DFT results

* Mn$_2$SrBa$_2$O$_8$ (space group R$\bar{3}$m): optB88-vdW largest on-site spin moment 1.529 Bohr magnetons
* MnFe2Ni (space group I4/mmm): HSE12s largest on-site spin moment 4.118 Bohr magnetons
* copper trifluoride (space group C2/m): r2SCAN+rVV10 largest on-site spin moment 1.129 Bohr magnetons
* MnHgS2 (space group Pmc21): HSE06 (remark: not the ground state) largest on-site spin moment 4.506 Bohr magnetons
* NiCuGe$_3$O$_8$ (space group Cm), biaxially strained by -0.75% in the (100) plane: PBEsol largest on-site spin moment 1.567 Bohr magnetons, E$_{strain}$ 1.483 meV/atom, average in-plane normal stress (+ tensile, − compressive) -3.090 GPa
* Al3VO4Cl4 (space group Fmm2): r2SCAN0 largest on-site spin moment 1.643 Bohr magnetons
* PtMnF$_6$ (space group R$\bar{3}$), +2% [11$\bar{2}$0] uniaxial strain: AM05 largest on-site spin moment 4.450 Bohr magnetons
* PbRuTeO6 (space group P312), at 2.5 GPa: LDA largest on-site spin moment 1.037 Bohr magnetons
* Ni2SiO4 (space group Fd-3m): LDA largest on-site spin moment 1.558 Bohr magnetons; vs experimental value: Ni2SiO4 (Pnma): ordered moment 2.03 μB (for Ni, 2 K, neutron powder diffraction)
* MnCd$_2$I$_5$Cl (space group Cm), +3% [100] uniaxial strain: MVS largest on-site spin moment 4.511 Bohr magnetons
* AgMnO2 (space group C2/m), +2% biaxial strain in the (100) plane: HSE06 (remark: not the ground state) largest on-site spin moment 3.549 Bohr magnetons, E$_{strain}$ 7.244 meV/atom, average in-plane normal stress (+ tensile, − compressive) 4.642 GPa
* dirubidium manganese tetrafluoride (space group I4/mmm): LDA (remark: not the ground state) largest on-site spin moment 4.449 Bohr magnetons
* MoBr3 (space group R-3c): r2SCAN (remark: not the ground state; doubtful: two programs disagree under PBEsol) largest on-site spin moment 2.443 Bohr magnetons
* CuIn$_2$O$_4$ (space group P4/ncc): r2SCAN+D3(BJ)-ATM (remark: not the ground state) largest on-site spin moment 0.619 Bohr magnetons
* FeCaOS (space group P2$_1$), biaxially strained by -1.2% in the (100) plane: HISS largest on-site spin moment 3.354 Bohr magnetons, E$_{strain}$ 2.390 meV/atom, average in-plane normal stress (+ tensile, − compressive) -1.792 GPa
* WMnBaO$_6$ (space group P312), +2% [11$\bar{2}$0] uniaxial strain, lateral dimensions fixed: HSEsol largest on-site spin moment 2.968 Bohr magnetons
* GaMnInF$_6$ (space group P312), biaxially strained by +3% in the (0001) plane: r2SCAN+rVV10 largest on-site spin moment 4.457 Bohr magnetons, E$_{strain}$ 7.713 meV/atom, average in-plane normal stress (+ tensile, − compressive) 2.617 GPa
* tetragonal rutile vanadium(IV) oxide, using the CrO$_2$ cell parameters: HSE12 largest on-site spin moment 0.883 Bohr magnetons
* Ga$_2$Ag$_3$Dy (space group P6/mmm): PBEsol largest on-site spin moment 4.523 Bohr magnetons
* hexagonal FeInO$_3$ (space group P6$_3$/mmc), pressurized to 9 GPa: r2SCAN (remark: not the ground state) largest on-site spin moment 3.971 Bohr magnetons
* ZnFeBaF$_6$ (space group P312): HSE06 largest on-site spin moment 3.635 Bohr magnetons
* manganese(II) tantalate (space group C2/m): PBEsol+U largest on-site spin moment 4.680 Bohr magnetons
* beta-dicobalt diphosphate: HSE06 largest on-site spin moment 2.733 Bohr magnetons
* VKF$_2$Cl$_2$ (space group P4/mmm): PBEsol+U largest on-site spin moment 1.873 Bohr magnetons